Computed values

monoclinic Tl₂MoO₄ (space group C2, monoclinic) by r²SCAN => mean atomic volume 20 Å³ per atom [experiment: Tl2MoO4 (P-3m1): volume = 19.68 Å³/atom (350 K, diffraction)]
Rb2TcBr6 (space group Fm-3m) by r²SCAN+rVV10 => mean atomic volume 31 Å³ per atom
Th2Zn17 (space group R-3m) by r²SCAN => mean atomic volume 16 Å³ per atom [experiment: volume = 16.35 Å³/atom (diffraction)]
Ni3In (space group P63/mmc) by r²SCAN => mean atomic volume 13 Å³ per atom
tetragonal CoRuIr₂ (space group I4/mmm, tetragonal) by r²SCAN => mean atomic volume 13 Å³ per atom
YbYV2O8 (space group I-4m2) by r²SCAN => mean atomic volume 13 Å³ per atom
cubic MgNiRuIn (space group F4̄3m, cubic) by r²SCAN => mean atomic volume 15 Å³ per atom
rhombohedral Ca₃PuO₆ (space group R3̄, rhombohedral) by r²SCAN+U => mean atomic volume 15 Å³ per atom
tetragonal LiCd₂GaSe₄ (space group I4̄, tetragonal) by r²SCAN+rVV10 => mean atomic volume 25 Å³ per atom
orthorhombic Hf₃Ni₂Zn₉ (space group Immm, orthorhombic) by r²SCAN => mean atomic volume 15 Å³ per atom
rhombohedral Sr₂AgO₂F (space group R3̄m, rhombohedral) by r²SCAN => mean atomic volume 19 Å³ per atom
tetragonal Ta₂Ir₂AlSb (space group I4̄2d, tetragonal) by r²SCAN => mean atomic volume 19 Å³ per atom